Calculated properties

We ran GGA-PBE on EuIn2 (space group P-6m2) and found that its calculated band gap is 0.00 eV.
When NiCr₂GeO₆ (space group R3) is calculated with r2SCAN+U, the calculated band gap is 2.92 eV.
We ran HSE06 hybrid DFT on RaB₂O₃F₂ (space group P321) and found that its calculated band gap is 8.24 eV.
We ran GGA-PBE on LiLaPtSn (space group P63mc) and found that its calculated band gap is 0.00 eV.
We ran r2SCAN+U on FeF₃ (iron(III) fluoride) (space group C2) and found that its calculated band gap is 3.96 eV.
When CaTaN₂ (space group P6₃/mmc) is calculated with r2SCAN meta-GGA, the calculated band gap is 0.00 eV.
We ran HSE06 hybrid DFT on HoClF₂ (space group P4₂/mnm) (remark: 4f levels left out) and found that its calculated band gap is 7.17 eV.
We ran r2SCAN+rVV10 on Mg(ClO4)2 (space group P21/c) and found that its calculated band gap is 6.71 eV.
We ran HSE06 hybrid DFT on cubic double perovskite cesium silver indium bromide and found that its calculated band gap is 1.18 eV. Measurements on it find an optical gap of 2.36 eV (powder, diffuse reflectance).
When zircon thorium germanate is calculated with HSE06 hybrid DFT, the calculated band gap is 5.84 eV.
We ran HSE06 hybrid DFT on TlSbSeS (space group Pm) and found that its calculated band gap is 0.90 eV.
We ran r2SCAN meta-GGA on BaTa₂O₆ (barium metatantalate) (space group Amm2) and found that its calculated band gap is 2.88 eV. Experimentally, BaTa2O6 (orthorhombic) has a band gap of 4.1 eV.
When LaIrF₆ (space group R3̄m) is calculated with HSE06 hybrid DFT, the calculated band gap is 4.51 eV.
We ran DD-r2SCANH with spin-orbit coupling on LuOCl (lutetium oxychloride) (space group R3̄m) and found that its calculated band gap is 7.56 eV.
We ran HSE06 hybrid DFT on Rb₂LiAlF₆ (space group R3̄m) and found that its calculated band gap is 9.81 eV.
When LaAuCdAs₂ (space group P3m1) is calculated with HSE06 hybrid DFT, the calculated band gap is 0.34 eV.
When Na₂CdSe₂ (space group Pnma) is calculated with DD-r2SCANH with spin-orbit coupling, the calculated band gap is 2.69 eV.
When ordered Cs₀.₅Li₀.₅F (space group I4̄2d) is calculated with HSE06 hybrid DFT, the calculated band gap is 8.74 eV.
We ran G0W0 with spin-orbit coupling on NaLuHf₂O₆ (space group Pmn2₁) and found that its calculated band gap is 7.00 eV.
When double perovskite cesium sodium lanthanum chloride is calculated with r2SCAN+rVV10, the calculated band gap is 5.39 eV.
We ran HSE06 hybrid DFT on ThTiCl₈ (space group C2) and found that its calculated band gap is 3.55 eV.
When KLa₂NbO₆ (space group C2/m) is calculated with HSE06 hybrid DFT, the calculated band gap is 5.31 eV.
We ran r2SCAN meta-GGA on LaMnFeGe₂ (space group I4̄m2) and found that its calculated band gap is 0.00 eV.
We ran HSE06 hybrid DFT on ordered In₀.₅Al₀.₅Te (space group I4/mcm) and found that its calculated band gap is 0.30 eV.